DFT results

PBE predicts that a (11-20)-oriented surface of trigonal AgCuI2 (space group P3m1) (10.8 Å thin film) has an electron affinity of 3.24 eV.

PBE+D3(BJ) gives a sheet of BiSbS3 (space group R3m) (1 layer) a cleavage energy of 0.35 J m⁻².

MACE-MPA-0 (machine-learned potential) gives Li substituting for Cu in lautite (CuAsS) (space group Pnma) (1 in 8) an energy of substitution of -1.48 eV.

LDA gives a (100) film of Ni2GeSi (~9 Å thick, outermost Ge replaced by Pd) a mean NN distance of 2.277 Å, a thickness between the outermost atoms of 7.665 Å and a distance from a substituted site to the nearest host atom in the film of 2.441 Å.

PBE predicts that monoclinic SnPbSi3CGe4 (space group Cm) has an atomic volume of 22.3 Å^3/atom.

PBEsol+D3(BJ) gives gamma-AlH3 an atomic volume of 9.5 Å^3/atom. Experimentally, AlH3 (Pnnm) has a volume of 9.52 Å³/atom (293 K, diffraction).

PBEsol predicts that a (110)-oriented surface of orthorhombic MnCoPdNi (space group Pmm2) (4.2 Å thin film) has a surface energy γ of 1.98 J m⁻².

LDA predicts that the Cd_Al defect (site 2 of 2) in monoclinic ScGaAl2N4 (space group Pm) (site fraction 1/8) (remark: doubtful: the moment doesn't fit the electron count, so bands are partly filled on this k-mesh) has a total magnetization of the cell of 0.746 μB and a maximum spin magnetic moment on a single atom of 0.190 μB.

PBE gives a (100)-oriented surface of tetragonal FeCoPd (space group I4mm) (4.2 Å thin film) a surface energy γ of 1.82 J m⁻².

revPBE predicts that a (111)-oriented surface of L12 LaSn3 (space group Pm-3m) (13.7 Å thin film) (remark: doubtful: it includes the strain energy of another functional's geometry) has a surface energy γ of 0.40 J m⁻².

PBEsol predicts that a neutral Bi vacancy (site 2 of 2) in ScBi2FeO6 (space group R3) (30-atom cell, from the pure elements) (remark: not the ground state; doubtful: the cell may not be fully relaxed) has an E_form of 3.85 eV.

PBEsol gives rock-salt CaS (space group Fm-3m) a bulk modulus of 61 GPa. In the lab, CaS (Fm-3m) shows a bulk modulus of 64 GPa.

LDA predicts that tetragonal CoNiIn2 (space group P4/mmm) has an atomic volume of 14.3 Å^3/atom.

LDA predicts that a sheet of monoclinic Sn2Ge2S3Te (space group Pm) (layer count 1) has a hole eff. mass (directional harmonic avg.) of 0.844 m₀.

PBE predicts that Li2NbBiO6 (space group R-3) (remark: doubtful: it includes the strain energy of another functional's geometry) has a heat of formation of -1.82 eV/atom.

rVV10 gives PdPtTe4O10 (space group P-1) a lattice parameter a of 5.573 Å, a b lattice parameter of 6.822 Å, a unit-cell parameter c of 7.492 Å, a calculated density of 6.613 g cm⁻³, a mean NN distance of 1.958 Å and an avg. interlayer spacing of 5.041 Å.